[r2SCAN] Li₂CaHfF₈ (I4̄, tetragonal) (remark: without LO-TO splitting): maximum zone-center phonon frequency (no LO-TO splitting) = 532 cm⁻¹
[r2SCAN] vanadium dioxide fluoride (VO₂F) (Cc, monoclinic) (remark: without LO-TO splitting): maximum zone-center phonon frequency (no LO-TO splitting) = 1045 cm⁻¹
[r²SCAN+D4] La₄O₅Cl₂ (R3̄m, rhombohedral) (remark: without LO-TO splitting): maximum zone-center phonon frequency (no LO-TO splitting) = 524 cm⁻¹
[r²SCAN+rVV10] ZnBr₃Cl (Pmma, orthorhombic) (remark: without LO-TO splitting): maximum zone-center phonon frequency (no LO-TO splitting) = 254 cm⁻¹
[r2SCAN] alpha-Na3PO4 (P-421c) (remark: without LO-TO splitting): maximum zone-center phonon frequency (no LO-TO splitting) = 1099 cm⁻¹
[r2SCAN] scandium sesquiselenide (Sc₂Se₃) (R3̄m, rhombohedral) (remark: without LO-TO splitting): maximum zone-center phonon frequency (no LO-TO splitting) = 295 cm⁻¹
[r2SCAN] NaBaIrH6 (F-43m) (remark: without LO-TO splitting): maximum zone-center phonon frequency (no LO-TO splitting) = 2039 cm⁻¹
[r²SCAN+rVV10] α-beryllium sulphate (remark: without LO-TO splitting): maximum zone-center phonon frequency (no LO-TO splitting) = 1134 cm⁻¹
[r²SCAN+rVV10] WMoO₆ (Pc, monoclinic) (remark: without LO-TO splitting): maximum zone-center phonon frequency (no LO-TO splitting) = 1042 cm⁻¹
[r2SCAN] PbBiVO₅ (C2/m, monoclinic) (remark: without LO-TO splitting): maximum zone-center phonon frequency (no LO-TO splitting) = 859 cm⁻¹
[r2SCAN] RbBiS₂ (R3̄m, rhombohedral) (remark: without LO-TO splitting): maximum zone-center phonon frequency (no LO-TO splitting) = 253 cm⁻¹
[r2SCAN] SrLa₂O₄ (Pnma, orthorhombic) (remark: without LO-TO splitting): maximum zone-center phonon frequency (no LO-TO splitting) = 559 cm⁻¹
[r2SCAN] Sc₂UO₅F₂ (Cmmm, orthorhombic) (remark: without LO-TO splitting): maximum zone-center phonon frequency (no LO-TO splitting) = 769 cm⁻¹
[r²SCAN+rVV10] rock-salt PbSe (Fm-3m) (remark: without LO-TO splitting): maximum zone-center phonon frequency (no LO-TO splitting) = 44 cm⁻¹ [experimental value: zone-centre TO phonon 44 cm⁻¹ (NaCl type, 77 K)]
[r2SCAN] BaSr2TiO5 (Immm) (remark: without LO-TO splitting): maximum zone-center phonon frequency (no LO-TO splitting) = 589 cm⁻¹
[r²SCAN+rVV10] RbPbCl3 (R3c) (remark: without LO-TO splitting): maximum zone-center phonon frequency (no LO-TO splitting) = 249 cm⁻¹
[HSE06] Ba(N₃)Cl (P2₁/m, monoclinic) (remark: without LO-TO splitting): maximum zone-center phonon frequency (no LO-TO splitting) = 2182 cm⁻¹
[r2SCAN] NaLi2Sb (F-43m) (remark: without LO-TO splitting): maximum zone-center phonon frequency (no LO-TO splitting) = 279 cm⁻¹
[r2SCAN] K2SnO3 (Pnma) (remark: without LO-TO splitting): maximum zone-center phonon frequency (no LO-TO splitting) = 696 cm⁻¹
[r2SCAN] HfZrF8 (C2) (remark: without LO-TO splitting): maximum zone-center phonon frequency (no LO-TO splitting) = 543 cm⁻¹
[r2SCAN] hexagonal Na3P (P63/mmc) (remark: without LO-TO splitting): maximum zone-center phonon frequency (no LO-TO splitting) = 239 cm⁻¹
[r²SCAN+rVV10] LiGeBO4 (P63) (remark: without LO-TO splitting): maximum zone-center phonon frequency (no LO-TO splitting) = 1143 cm⁻¹
[r2SCAN] lanthanum magnesium titanate (La₂MgTiO₆) (P2₁/c, monoclinic) (remark: without LO-TO splitting): maximum zone-center phonon frequency (no LO-TO splitting) = 749 cm⁻¹ [experimental value: highest zone-centre phonon 722.2 cm⁻¹ (powder, Raman)]
[HSE06] WO3 (Cc) (remark: without LO-TO splitting): maximum zone-center phonon frequency (no LO-TO splitting) = 1032 cm⁻¹
[r2SCAN] Sr₃Ga₂N₄ (Pnna, orthorhombic) (remark: without LO-TO splitting): maximum zone-center phonon frequency (no LO-TO splitting) = 641 cm⁻¹
[r2SCAN] PbSi2O6 (C2) (remark: without LO-TO splitting): maximum zone-center phonon frequency (no LO-TO splitting) = 1070 cm⁻¹
[r²SCAN+rVV10] LiBeSb (Pnma) (remark: without LO-TO splitting): maximum zone-center phonon frequency (no LO-TO splitting) = 450 cm⁻¹
[r2SCAN] RbB₂F₇ (Cm, monoclinic) (remark: without LO-TO splitting): maximum zone-center phonon frequency (no LO-TO splitting) = 1258 cm⁻¹
[r2SCAN] ThRhSb (F4̄3m, cubic) (remark: without LO-TO splitting): maximum zone-center phonon frequency (no LO-TO splitting) = 149 cm⁻¹
[r2SCAN] pyrite iron disulphide (Pa3̄, cubic) (remark: without LO-TO splitting): maximum zone-center phonon frequency (no LO-TO splitting) = 448 cm⁻¹ [experimental value: highest zone-centre phonon 430 cm⁻¹ (pyrite, cubic, single crystal, 300 K, micro-Raman)]
[r2SCAN] CsAuO (I4/mmm, tetragonal) (remark: without LO-TO splitting): maximum zone-center phonon frequency (no LO-TO splitting) = 543 cm⁻¹
[r²SCAN+rVV10] rubidium tribromide (RbBr₃) (Cmcm, orthorhombic) (remark: without LO-TO splitting): maximum zone-center phonon frequency (no LO-TO splitting) = 228 cm⁻¹